Simulation summary

Compound	Space group	Case	experiment	Theory	Remark	Result
Ti3CuO	Cmcm, no. 63	-	-	r2SCAN	-	total magnetic moment per atom 0.0 μ_B/atom
hexagonal gallium telluride	-	V_Te× defect, Te-rich limit	-	r2SCAN+rVV10	-	formation energy E_f 3.0 eV
BaCoSi2	Cmcm, no. 63	-	-	r2SCAN	-	volume per atom 21 Å^3/atom
K8Ag8Bi7GaCl40	P-1	(112) surface	-	r2SCAN	-	E_surf 0.1 J/m^2
Ba6Pt (010)	Pnma, no. 62	-	-	RPBE	-	DFT (RPBE) adsorption energy for H* -0.558 eV
Rb2TaNiS4	C2/c, no. 15	-	-	r2SCAN+rVV10	-	bulk elastic modulus 24 GPa
zirconium carbosulfide MAX phase	P63/mmc, no. 194	-	bulk modulus = 186 GPa (powder, 295 K, synchrotron XRD in a diamond anvil cell to 46 GPa)	r2SCAN	-	bulk elastic modulus 173 GPa
PdGeSb (100)	P21/c, no. 14	-	-	r2SCAN	-	adsorption energy of CO calculated with the r²SCAN functional -0.73 eV; adsorption energy of COOH calculated with the r²SCAN functional -0.33 eV; ΔE_ad(CO) − ΔE_ad(COOH) from DFT with r²SCAN -0.40 eV
Ba5Hf4S13	I4/mmm, no. 139	-	-	HSE06	-	theoretical energy gap 1.4 eV
Ba2GeSb2	P21/c	-	-	evGW0 from r2SCAN	-	lowest direct quasiparticle bandgap at the evGW₀ level 1.12 eV
AlGeTe3	P-31m, no. 162	-	-	HSE06	-	theoretical lowest direct bandgap 1.81 eV
Th5Si4 (101)	P41212, no. 92	-	-	r2SCAN	-	work function Φ 3.7 eV
Zn2Fe3CrO8	R-3m	-	-	r2SCAN+U	-	density 5.33 g/cm³; energy relative to the most stable decomposition products 0 meV per atom
ordered CuIn0.5Al0.5Te2	I-4, no. 82	-	-	HSE06	-	theoretical lowest direct bandgap 1.56 eV; theoretical fundamental gap including spin–orbit effects 1.32 eV; density 5.56 g/cm³; energy relative to the most stable decomposition products 3 meV per atom
CdPd3P16F48	F-43m, no. 216	-	-	r2SCAN+rVV10	the magnetic order is undecided	total magnetic moment per atom 0.0 μ_B/atom
Ba2VO4	P21/c, no. 14	-	-	r2SCAN+U	-	ΔG_OH* -1.36 eV; Gibbs free energy change for converting adsorbed OH to adsorbed O -0.52 eV; distance of the descriptor ΔG(*O) − ΔG(*OH) from 1.6 eV 2.12 eV
kesterite Ag2ZnGeS4	I-4	(110) surface	-	the study of adsorption in HSE06 (starting from r2SCAN's structures)	-	CO adsorption energy (HSE06) -0.34 eV
SrInP	Pnma, no. 62	-	-	r2SCAN+rVV10	-	volume per atom 27 Å^3/atom
HfRh4In3	I4/mmm, no. 139	-	-	r2SCAN+rVV10	-	volume per atom 16 Å^3/atom
galaxite (manganese aluminate)	-	V_O× defect	-	r2SCAN+U	-	vacancy-induced Δμ_tot 0.00 μ_B
MnBe2Si (11-23)	R3m, no. 160	-	-	PBEsol	-	E_surf 1.9 J/m^2
barium orthovanadate (0001)	R-3m, no. 166	-	-	r2SCAN	-	H2O adsorption energy -0.92 eV
elpasolite Cs2NaYBr6	Fm-3m	-	-	DD-r2SCANH with spin-orbit coupling	-	minimum direct energy gap less the fundamental gap with the dielectric-dependent hybrid DD-r²SCANH 0.00 eV
CsAsTeO6	P312	(2-1-12) surface	-	r2SCAN	-	E_surf 0.5 J/m^2